Computed values

Q: What does r²SCAN+D3(BJ) give for BiBr in C2/m, no. 12?
A: The directional harmonic mean hole mass ⟨1/mh*⟩⁻¹ is 0.457 m_0.

Q: What does DFT (PBE) give for HfZrSnO6 in P3m1?
A: The directional harmonic mean hole mass ⟨1/mh*⟩⁻¹ is 0.999 m_0.

Task: estimate the DFT-LDA result for MgZn4S4Se in R3m (+0.75% uniaxial strain along [1-100]).
Answer: directional harmonic mean hole mass ⟨1/mh*⟩⁻¹ 0.395 m_0, strain energy per atom 0.260 meV/atom and uniaxial stress σ (positive in tension) 0.649 GPa

Task: estimate the DFT (PBE) result for rock-salt RbCl in Fm3̄m, no. 225 (remark: doubtful).
Answer: directional harmonic mean hole mass ⟨1/mh*⟩⁻¹ 1.907 m_0

Task: estimate the DFT (PBE) result for ordered Sn₀.₂₅Ge₀.₇₅O₂ in Pmmm, no. 47 (-3% biaxial strain in the (001) plane).
Answer: directional harmonic mean hole mass ⟨1/mh*⟩⁻¹ 1.437 m_0, strain energy per atom 37.98 meV/atom and average in-plane stress (tensile positive) -20.46 GPa

Q: What does GLLB-SC give for ordered Mg₀.₅Hg₀.₅S in R3m, no. 160?
A: The directional harmonic mean hole mass ⟨1/mh*⟩⁻¹ is 0.396 m_0.

Q: What does DFT-LDA give for rhombohedral CsGeBr₃ (+0.75% shear strain between [0001] and [11-20])?
A: The directional harmonic mean hole mass ⟨1/mh*⟩⁻¹ is 0.062 m_0.

Task: estimate the r2SCAN meta-GGA result for Li2TaNbO6 in Fm-3m (at 2.5 GPa) (remark: doubtful).
Answer: directional harmonic mean hole mass ⟨1/mh*⟩⁻¹ 1.595 m_0

Task: estimate the DFT (PBEsol) result for MgHfTiO₅ in Amm2, no. 38 (-2.4% uniaxial strain along [001]).
Answer: directional harmonic mean hole mass ⟨1/mh*⟩⁻¹ 2.977 m_0, strain energy per atom 4.605 meV/atom and uniaxial stress σ (positive in tension) -4.774 GPa

Q: What does LAK give for Ca₂PbF₆ in P3̄m1, no. 164?
A: The directional harmonic mean hole mass ⟨1/mh*⟩⁻¹ is 4.610 m_0.

Q: What does r2SCAN meta-GGA give for PbCaHf2O6 in P4/mmm?
A: The directional harmonic mean hole mass ⟨1/mh*⟩⁻¹ is 0.541 m_0.

Q: What does DFT-LDA give for ordered In₀.₅Ga₀.₅S in R3m, no. 160 (-1% biaxial strain in the (0001) plane)?
A: The directional harmonic mean hole mass ⟨1/mh*⟩⁻¹ is 0.280 m_0, the strain energy per atom is 1.657 meV/atom and the average in-plane stress (tensile positive) is -1.202 GPa.

Q: What does r2SCAN meta-GGA give for In2Ga3AsN4 in P1?
A: The directional harmonic mean hole mass ⟨1/mh*⟩⁻¹ is 0.174 m_0.

Task: estimate the DFT (PBEsol) result for ordered BeCd₂Se₀.₅Te₂.₅ in Pmm2, no. 25.
Answer: directional harmonic mean hole mass ⟨1/mh*⟩⁻¹ 0.216 m_0, G_VRH 18.91 GPa, Young's modulus (Voigt–Reuss–Hill average) 50.21 GPa, Hill-averaged Poisson ratio 0.328 and longitudinal sound speed in the polycrystalline material 3.604 km/s

Q: What does r²SCAN+rVV10 give for MoSnS₄ in P6̄m2, no. 187 (remark: doubtful: the gap is so narrow that the bands may be inverted)?
A: The directional harmonic mean hole mass ⟨1/mh*⟩⁻¹ is 0.930 m_0.

Task: estimate the DFT-LDA result for ordered Hf₀.₂₅Zr₀.₇₅O₂ in C222, no. 21 (+3% biaxial strain in the (100) plane) (remark: doubtful).
Answer: directional harmonic mean hole mass ⟨1/mh*⟩⁻¹ 1.969 m_0

Q: What does DFT (PBE) give for InGa2Al3Sb6 in P31m (-2.4% uniaxial strain along [0001]) (remark: doubtful: the gap is so narrow that the bands may be inverted)?
A: The directional harmonic mean hole mass ⟨1/mh*⟩⁻¹ is 0.184 m_0.

Q: What does DFT (PBEsol) give for VNbO₅ in Pm, no. 6?
A: The directional harmonic mean hole mass ⟨1/mh*⟩⁻¹ is 2.036 m_0.

Task: estimate the DFT-LDA result for ordered SrZr₀.₅Ti₀.₅O₃ in P4/mmm, no. 123 (at 15 GPa).
Answer: directional harmonic mean hole mass ⟨1/mh*⟩⁻¹ 1.171 m_0

Q: What does DFT (PBEsol) give for ordered Al₀.₈Ga₀.₂N in R3m, no. 160 (-1.6% biaxial strain in the (0001) plane)?
A: The directional harmonic mean hole mass ⟨1/mh*⟩⁻¹ is 0.681 m_0, the strain energy per atom is 8.664 meV/atom and the average in-plane stress (tensile positive) is -8.195 GPa.

Task: estimate the DFT (PBE) result for ordered Hf₀.₅Zr₀.₅O₂ in P2₁/m, no. 11 (+1% biaxial strain in the (001) plane).
Answer: directional harmonic mean hole mass ⟨1/mh*⟩⁻¹ 1.191 m_0

Q: What does DFT-LDA give for HfSiO4 in Fmmm (-1.2% biaxial strain in the (100) plane)?
A: The directional harmonic mean hole mass ⟨1/mh*⟩⁻¹ is 1.832 m_0.

Q: What does DFT (PBEsol) give for a 2D slab of ordered MoS₀.₅Se₁.₅ (-0.75% biaxial strain in its plane)?
A: The directional harmonic mean hole mass ⟨1/mh*⟩⁻¹ is 0.676 m_0, the strain energy per atom is 1.846 meV/atom and the mean in-plane 2D stress (positive = tensile) is -1.167 N/m.

Task: estimate the r2SCAN meta-GGA result for ordered Sn₀.₆₂₅Ge₀.₃₇₅O in Imm2, no. 44 (+0.75% biaxial strain in the (001) plane).
Answer: directional harmonic mean hole mass ⟨1/mh*⟩⁻¹ 1.600 m_0

Q: What does r²SCAN+rVV10 give for Sr₃CaNb₂O₉ in P3̄m1, no. 164?
A: The directional harmonic mean hole mass ⟨1/mh*⟩⁻¹ is 1.495 m_0.

Q: What does DFT (PBEsol) give for TiSiC₂ in R3m, no. 160?
A: The directional harmonic mean hole mass ⟨1/mh*⟩⁻¹ is 1.377 m_0.

Task: estimate the rev-vdW-DF2 result for orthorhombic GeS in Pnma (+2.4% biaxial strain in the (100) plane).
Answer: directional harmonic mean hole mass ⟨1/mh*⟩⁻¹ 0.528 m_0, strain energy per atom 6.676 meV/atom and average in-plane stress (tensile positive) 2.110 GPa
Measurements on unstrained GeS (orthorhombic layered, Pnma) find a hole mass of 1.59 m_e (along b, 77 K, ARPES).

Task: estimate the rev-vdW-DF2 result for ordered W₀.₂₅Mo₀.₇₅S₀.₇₅Te₁.₂₅ in Pm, no. 6 (at 3 GPa) (remark: doubtful).
Answer: directional harmonic mean hole mass ⟨1/mh*⟩⁻¹ 1.914 m_0

Task: estimate the DFT (PBEsol) result for ordered Mg₀.₅Zn₀.₅O in P3̄m1, no. 164 (-2.4% uniaxial strain along [11-20]).
Answer: directional harmonic mean hole mass ⟨1/mh*⟩⁻¹ 1.199 m_0, strain energy per atom 4.480 meV/atom and uniaxial stress σ (positive in tension) -6.422 GPa

Task: estimate the DFT-LDA result for Ba₂TiSnO₆ in P4/mmm, no. 123 (+1% biaxial strain in the (001) plane) (remark: doubtful).
Answer: directional harmonic mean hole mass ⟨1/mh*⟩⁻¹ 1.151 m_0

Task: estimate the r2SCAN meta-GGA result for Al₃BN₄ in P4̄3m, no. 215.
Answer: directional harmonic mean hole mass ⟨1/mh*⟩⁻¹ 0.754 m_0

Q: What does DFT-LDA give for ordered Cd₀.₂₅Zn₀.₇₅S₀.₂₅Se₀.₇₅ in R3m, no. 160 (+2% uniaxial strain along [1-100])?
A: The directional harmonic mean hole mass ⟨1/mh*⟩⁻¹ is 0.237 m_0, the strain energy per atom is 1.975 meV/atom and the uniaxial stress σ (positive in tension) is 1.522 GPa.